Simulation summary

Q: What does PBEsol give for molybdenum diphosphide (Cmc2$_1$) ((100)-plane biaxial strain: +2%) (remark: without LO-TO splitting)?
A: The maximum zone-center phonon frequency (no LO-TO splitting) is 499 1/cm.

Q: What does Tersoff (force field) give for Ge$_5$Si$_3$ (Pm) ((001)-plane biaxial strain: +1.2%) (remark: without LO-TO splitting)?
A: The maximum zone-center phonon frequency (no LO-TO splitting) is 437 1/cm.

Task: estimate the r²SCAN result for double perovskite Ba$_2$CdO$_6$W (Fm-3m) (remark: without LO-TO splitting).
Answer: maximum zone-center phonon frequency (no LO-TO splitting) 842 1/cm
As measured, it has a highest zone-centre phonon of 845 cm⁻¹ (powder, Raman).

Task: estimate the PET-OMAD-S (machine-learned potential) result for GeSi$_9$ (Imm2) (remark: without LO-TO splitting).
Answer: maximum zone-center phonon frequency (no LO-TO splitting) 500 1/cm

Q: What does PBEsol give for CuSbSnTe (R3m) (remark: without LO-TO splitting)?
A: The maximum zone-center phonon frequency (no LO-TO splitting) is 197 1/cm.

Task: estimate the PBEsol result for Au$_3$BiKNa$_2$Sb (R3m) (remark: without LO-TO splitting).
Answer: maximum zone-center phonon frequency (no LO-TO splitting) 189 1/cm

Task: estimate the r²SCAN result for Al$_2$HfTi (P4/mmm) (shear strain of +4.5% between the [001] and [110] directions) (remark: without LO-TO splitting).
Answer: maximum zone-center phonon frequency (no LO-TO splitting) 329 1/cm

Q: What does r²SCAN give for Ca$_3$S$_5$SeZn$_3$ (P3m1) (remark: without LO-TO splitting)?
A: The maximum zone-center phonon frequency (no LO-TO splitting) is 376 1/cm.

Task: estimate the LDA result for AgAl$_2$LiSe$_4$ (I-4) (remark: without LO-TO splitting).
Answer: maximum zone-center phonon frequency (no LO-TO splitting) 378 1/cm

Q: What does LDA give for B2 rhodium aluminide (Pm-3m) ((111)-plane biaxial strain: -2%) (remark: without LO-TO splitting)?
A: The maximum zone-center phonon frequency (no LO-TO splitting) is 328 1/cm.

Task: estimate the HSE06 result for CrAg3Te4 (P-43m) (remark: without LO-TO splitting).
Answer: maximum zone-center phonon frequency (no LO-TO splitting) 219 1/cm

Task: estimate the PBEsol result for MgCdSi2As4 (I-4) (remark: without LO-TO splitting).
Answer: maximum zone-center phonon frequency (no LO-TO splitting) 385 1/cm

Q: What does r²SCAN give for B$_2$NiY (Amm2) (uniaxial ε_[100] = +2.25%, ε$_⊥$ = 0) (remark: without LO-TO splitting)?
A: The maximum zone-center phonon frequency (no LO-TO splitting) is 1011 1/cm.

Q: What does HSE06 give for AsRbSn (P3m1) (remark: without LO-TO splitting)?
A: The maximum zone-center phonon frequency (no LO-TO splitting) is 213 1/cm.

Q: What does BLYP give for GeSi4 (I-4m2) (at 1.5 GPa) (remark: without LO-TO splitting)?
A: The maximum zone-center phonon frequency (no LO-TO splitting) is 479 1/cm.

Q: What does LDA give for CaCu$_2$Pb$_2$Sc (P-3m1) (remark: without LO-TO splitting)?
A: The maximum zone-center phonon frequency (no LO-TO splitting) is 218 1/cm.

Task: estimate the PBEsol result for half-Heusler titanium cobalt antimonide ((001)-plane biaxial strain: +1.6%) (remark: without LO-TO splitting).
Answer: maximum zone-center phonon frequency (no LO-TO splitting) 261 1/cm
Experimentally, unstrained TiCoSb (half-Heusler, F-43m) has a highest zone-centre phonon of 264 cm⁻¹ (300 K, Raman spectroscopy).

Task: estimate the HSE06 result for InOSr$_3$ (Pm-3m) ((001)-plane biaxial strain: +1%) (remark: without LO-TO splitting).
Answer: maximum zone-center phonon frequency (no LO-TO splitting) 242 1/cm

Q: What does PET-OMat-S (machine-learned potential) give for GaIn6Sb2As5 (R3m) (remark: without LO-TO splitting)?
A: The maximum zone-center phonon frequency (no LO-TO splitting) is 208 1/cm.

Q: What does r²SCAN give for Pd$_2$Ta (Immm) ((001)-plane biaxial strain: +1.2%) (remark: without LO-TO splitting)?
A: The maximum zone-center phonon frequency (no LO-TO splitting) is 206 1/cm.

Task: estimate the PET-OMat-S (machine-learned potential) result for Fe$_5$Sn (Cmmm) (remark: without LO-TO splitting).
Answer: maximum zone-center phonon frequency (no LO-TO splitting) 294 1/cm

Q: What does r²SCAN give for alpha-boron ((0001)-plane biaxial strain: +1.2%) (remark: without LO-TO splitting)?
A: The maximum zone-center phonon frequency (no LO-TO splitting) is 1175 1/cm.

Q: What does PBEsol give for AuIn$_3$Sb$_4$ (I-42m) (lattice parameters set to In$_3$GaSb$_4$ values) (remark: without LO-TO splitting)?
A: The maximum zone-center phonon frequency (no LO-TO splitting) is 167 1/cm.

Q: What does GFN1-xTB (tight binding) give for AlInP$_2$ (P3m1) (under 1 GPa pressure) (remark: without LO-TO splitting)?
A: The maximum zone-center phonon frequency (no LO-TO splitting) is 381 1/cm.